Calculated properties

Calculations on ordered Mg0.5Zn0.5Se (No. 156) with r2SCAN+D3(BJ) yield a volume of 24.1 Å³ per atom.
Calculations on S2W (No. 194) (+1.2% strain applied along the [11-20] axis) with PBE+D3(BJ) yield a volume of 17.5 Å³ per atom. When unstrained S2W (P63/mmc) is measured, the volume is 17.68 Å³/atom (diffraction).
With DFT-r2SCAN, we obtain for Y2Sc2InGa2N7 (Imm2) a volume of 12.0 Å³ per atom.
With PET-MAD-S 1.6 (machine-learned potential), we obtain for ordered Hf0.5Zr0.5O2 (No. 115) a volume of 11.2 Å³ per atom.